Simulation summary

| Compound | Space group | Case | Functional | Result | experiment |
|---|---|---|---|---|---|
| cubic AlLaO3 | - | (001) biaxial strain, ε = +0.75% | MACE-MPA-0+D3(BJ) (machine-learned potential) | volume 11.0 A^3/atom | unstrained AlLaO3 (Pm-3m): volume = 11.08 Å³/atom (diffraction) |
| Bi2Sr2Zn | Ibam | uniaxially strained by +1.2% along [001] | SevenNet-l3i5 (machine-learned potential) | volume 35.0 A^3/atom | - |
| Ni3Pd2 | C2/m | magnetic ordering: ferromagnetic | PW91 | DOS within ~0.4 eV of EF 1.497 states/eV per atom; spin polarisation near the Fermi level -64.69 %; largest on-site spin moment 0.810 Bohr magnetons | - |
| S2W | P21/c | uniaxially strained by -3% along [001] | PBEsol | DOS within ~0.4 eV of EF 0.238 states/eV per atom; strain energy per atom 9.047 meV per atom; stress along the uniaxial loading direction (positive for tension) -5.984 GPa | - |
| O3Ti2 | R-3m | - | PBE | ΔEf -2.54 eV per atom | O3Ti2 (β, R-3c): formation enthalpy = -1520.9 kJ/mol (298 K) |
| GaAl5Sb6 | Pmm2 | - | MACE-MPA-0 (machine-learned potential) | volume 29.9 A^3/atom | - |
| Se3TeZn4 | Cm | uniaxially strained by +3% along [010] | PBE | volume 25.3 A^3/atom | - |
| NbSe2Te2W | P-6m2 | - | rev-vdW-DF2 | ΔEf -0.47 eV per atom | - |